compound; symmetry; case; method; remark; result; measured
clinopyroxene CaFeSi2O6; -; -; rVV10; -; bulk modulus K 120 GPa; bulk modulus 120 GPa (hedenbergite)
rock-salt ZrN; Fm-3m; -; PBE+D3; -; "C33 578 GPa; C44 120 GPa; C66 120 GPa"; C44 138 GPa (rock salt)
rocksalt YbAs; -; -; rev-vdW-DF2; -; volume 23.9 Å³ per atom; volume 23.12 Å³/atom (diffraction)
K2CuGa3Se6; C2/c; on the r2SCAN+rVV10 structure; DFT-HSE06; -; computed E_gap 2.38 eV; -
LaIr3; R-3m; -; SCAN; -; net magnetic moment μ 0.00 μ_B/atom; -
tetragonal KO2; -; -; DFT-HSE06; in its own antiferromagnetic order; net magnetic moment μ 0.00 μ_B/atom; -
Ba4Ru3O10; Cmce; -; vdW-DF2; in its own antiferromagnetic order; net magnetic moment μ 0.00 μ_B/atom; -
C15 GdIr2; -; -; B3LYP; -; spin moment at the Gd site 7.11 μB; -